Computed values

Compound & experiment & Theory & Volume per atom [Å³/atom] \\
\hline
tetragonal germanium(IV) oxide & volume = 9.20 Å³/atom (diffraction) & GGA-PBEsol & 9.4 \\